First-principles data

Task: estimate the PBE result for a silicon-on-gallium substitution (Si_{Ga}) (site 5 of 5) in Ga5AlSb6 [#1] (substituted fraction x = 1/10).
Answer: lattice constant a 4.420 Å, lattice constant b 7.630 Å, lattice constant c 11.62 Å, mean distance from the doped site to its 4 nearest neighbours 2.672 Å and change in volume per atom 0.442 %

Q: What does HSE06@PBE give for Cd3SeTe2 [#156]?
A: The calculated widest gap near the Fermi level is 0.887 eV and the calculated gap between filled and empty levels is 0.887 eV.

Task: estimate the HSE06@PBE result for a two-dimensional (2D) nanosheet of Ga4TeSe2S [#10] (thickness 1 layer) (remark: doubtful).
Answer: ionization energy 6.01 eV

Q: What does PBE give for the Ti3Pt3Ge2Si (100) surface [#119] (thickness t = 8.4 Å)?
A: The electron affinity is 4.18 eV.

Task: estimate the PBE result for the (10-10) surface of α-NiS [P63/mmc] (6.0 Å film).
Answer: surface energy 0.35 J/m2

Task: estimate the PBEsol result for the L11 NiCu (11-20) surface (thickness t = 4.9 Å).
Answer: work function 4.55 eV

Task: estimate the PBEsol result for a two-dimensional (2D) nanosheet of VTaAs2Br2.
Answer: density of states within about 0.4 eV of the Fermi level 0.670 states/eV per atom, spin polarisation near the Fermi level -9.28 % and largest spin moment on one atom 0.683 μB

Task: estimate the PBE result for the ferroelectric orthorhombic zirconia (100) surface (thickness t = 8.0 Å) (remark: doubtful: the cells may differ in a second way, such as a distortion that only some of them made, so their differences needn't come from the stated change).
Answer: electron affinity 3.40 eV
Experimentally, ZrO2 (phase not stated) has an electron affinity of 2.07 eV.

Q: What does TPSS give for Tl3VSe3S [#160] (remark: doubtful)?
A: The mean electron mass is 1.35 m_e.

Task: estimate the PBE+D3(BJ) result for a two-dimensional (2D) nanosheet of Fe2SSe [#99] (thickness 1 layer) (remark: doubtful).
Answer: mean distance to the nearest neighbour 2.191 Å, height between the outermost atoms 2.604 Å and lattice constant a 3.609 Å

Task: estimate the optB86b-vdW result for a two-dimensional (2D) nanosheet of 3R-molybdenum diselenide (2 ML).
Answer: calculated band gap 1.08 eV
Experimentally, MoSe2 (R3m) has an optical gap of 1.54 eV (nanostructure, 1 layer, photoluminescence).

Q: What does PBE+D3 give for the wurtzite aluminum nitride (10-10) surface (thickness t = 10.7 Å) (remark: doubtful: it includes the strain energy of another functional's geometry)?
A: The surface energy is 2.78 J/m2.

Task: estimate the PBE result for CdHg2Zn3Se6 [#8].
Answer: shortest distance between two atoms 2.471 Å

Task: estimate the LDA result for the Fe2Ni3 (001) surface [#71] (thickness t = 6.3 Å).
Answer: work function 4.55 eV

Q: What does PBE give for NiCuAl3 [P3m1]?
A: The lowest optical phonon at the zone centre (negative if imaginary) is 156.6 cm⁻¹.

Q: What does LDA give for a two-dimensional (2D) nanosheet of WSeTe [#160] (thickness 1 layer)?
A: The energy of formation is -0.27 eV/atom.

Task: estimate the PBEsol result for a bromine-on-tellurium substitution (Br_{Te}) in a sheet of Y2Te2Se (substituted fraction x = 1/14) (remark: doubtful).
Answer: work function 5.06 eV

Q: What does PBEsol give for VCrAs2 [#26]?
A: The volume is 14.1 Å³/atom.

Q: What does PBEsol give for an aluminum-on-cadmium substitution (Al_{Cd}) (next to 1 S and 3 Se) in Cd2SSe [#160] (-3% equibiaxial strain in (0001) ∥ cubic {111}, replacing 1 in every 14)?
A: The lattice constant a is 4.086 Å, the lattice constant c is 21.10 Å, the mean distance from the doped site to its 4 nearest neighbours is 2.369 Å and the change in volume per atom is -0.164 %.

Q: What does PBE+D3 give for the tetragonal silicon disulfide (110) surface [#122] (thickness t = 13.4 Å)?
A: The ionization energy is 6.77 eV.

Task: estimate the PBE+D3 result for Sn3S4TeSe [#156].
Answer: density of states within about 0.4 eV of the Fermi level 0.201 states/eV per atom and energy of mixing from Sn3S4Se2 and Sn3S4Te2 in the P3m1 structure 1.280 meV/atom

Q: What does PBE give for the (001) surface of Ag [Fm-3m] (12.4 Å film)?
A: The mean distance to the nearest neighbour is 2.914 Å, the distance between the film's outermost nuclei is 10.28 Å and the shortest distance between two atoms is 2.905 Å.

Q: What does r2SCAN give for CuAu-ordered silver indium selenide?
A: The volume is 28.0 Å³/atom.
In the lab, AgInSe2 (I-42d) shows a volume of 27.00 Å³/atom (diffraction).

Q: What does r2SCAN give for the TiMoP2 (010) surface [#44] (thickness t = 8.2 Å)?
A: The work function is 4.65 eV.

Q: What does PBE give for delafossite copper scandium oxide [#166]?
A: The calculated widest gap near the Fermi level is 2.252 eV and the calculated gap between filled and empty levels is 2.252 eV.
When it is measured, the optical gap is 3.88 eV (3-layer polytype, powder, UV-vis absorption spectra).

Q: What does PBE give for the NbMo (010) surface [#65] (thickness t = 9.2 Å)?
A: The work function is 4.46 eV.

Q: What does MACE-MPA-0 (machine-learned potential) give for the WMo (010) surface [#65] (thickness t = 9.0 Å)?
A: The surface energy is 3.02 J/m2.

Task: estimate the r2SCAN result for Mn2SbPSe6 [#146] (remark: doubtful: it includes the strain energy of another functional's geometry).
Answer: energy of formation -0.42 eV/atom

Q: What does PBEsol give for theta-tantalum nitride [#187]?
A: The density of states within about 0.2 eV of the Fermi level is 0.034 states/eV per atom.

Q: What does PBE give for ZrNb2TaSi8 [C222]?
A: The lattice constant a is 4.882 Å, the lattice constant b is 8.769 Å and the lattice constant c is 8.502 Å.

Task: estimate the PBEsol result for the (11-20) surface of ZrTiN2 [R-3m] (7.8 Å film).
Answer: surface energy 2.88 J/m2

Task: estimate the rSCAN result for indium(I) chloride (InCl) [#63] (remark: doubtful: it includes the strain energy of another functional's geometry).
Answer: energy of formation -0.96 eV/atom
In experiments on InCl (P213), the formation enthalpy is -186 kJ/mol (298 K).